r²SCAN run on monoclinic O4SnZr (P2/c) finished: volume per atom = 12.2 Å³ per atom
r²SCAN run on tetragonal AlGaMgS4 (I-4) finished: volume per atom = 22.1 Å³ per atom
r²SCAN run on Hf2C (P-3m1) finished: volume per atom = 16.5 Å³ per atom
r²SCAN run on La2Hf2O5S2 (I4/mmm) finished: volume per atom = 17.8 Å³ per atom
r2SCAN0 run on rhombohedral O9Sc4Sr3 (R3) finished: volume per atom = 13.5 Å³ per atom
r²SCAN run on tetragonal B4CeOs4 (P42/n) finished: volume per atom = 12.7 Å³ per atom
r2SCANh run on monoclinic FLi2NiO2 (C2/m) finished: volume per atom = 8.2 Å³ per atom
r2SCANh run on monoclinic GeO6Se2 (P21/c) finished: volume per atom = 14.1 Å³ per atom
r²SCAN run on AgCdGaTe3 (I-42d) finished: volume per atom = 32.2 Å³ per atom
r²SCAN run on rhombohedral CrNaSe2 (R-3m) finished: volume per atom = 20.7 Å³ per atom [experiment: volume = 20.50 Å³/atom (300 K, diffraction)]
r2SCAN+rVV10 run on CdGa4Sb4S (R3m) finished: volume per atom = 27.8 Å³ per atom
r²SCAN run on monoclinic B3BiCd4O10 (Cm) finished: volume per atom = 12.2 Å³ per atom [experiment: volume = 12.21 Å³/atom (293 K, diffraction)]
r²SCAN run on BaIr2In5 (Immm) finished: volume per atom = 24.4 Å³ per atom
r²SCAN run on tetragonal Al2PdPt4Y (I4/mmm) finished: volume per atom = 15.8 Å³ per atom
r²SCAN run on tetragonal Ga2GeSe (I-42d) finished: volume per atom = 23.8 Å³ per atom
r2SCAN+rVV10 run on monoclinic Cu3In3O8 (P21/c) finished: volume per atom = 12.0 Å³ per atom
r2SCAN+rVV10 run on chalcopyrite CuAlSe2 (I-42d) finished: volume per atom = 21.4 Å³ per atom [experiment: volume = 21.54 Å³/atom (diffraction)]
r2SCAN+rVV10 run on triclinic Au2F8Sn (P-1) finished: volume per atom = 14.2 Å³ per atom
r²SCAN run on tetragonal manganese selenogallate (I-42m) finished: volume per atom = 24.9 Å³ per atom [experiment: MnGa2Se4 (I-4): volume = 24.76 Å³/atom (diffraction)]
r2SCAN+rVV10 run on rhombohedral P2S6Sr2 (R-3) finished: volume per atom = 24.2 Å³ per atom
r²SCAN run on NaMg9Ag2 (I41/amd) finished: volume per atom = 23.1 Å³ per atom
r2SCAN+rVV10 run on tetragonal Al2Pd5Y (I4/mmm) finished: volume per atom = 15.5 Å³ per atom
HSE run on orthorhombic sodium monophosphide (P212121) finished: volume per atom = 21.4 Å³ per atom [experiment: volume = 21.60 Å³/atom (diffraction)]
r2SCAN+rVV10 run on orthorhombic Cu2Ga2STe3 (Fmm2) finished: volume per atom = 24.6 Å³ per atom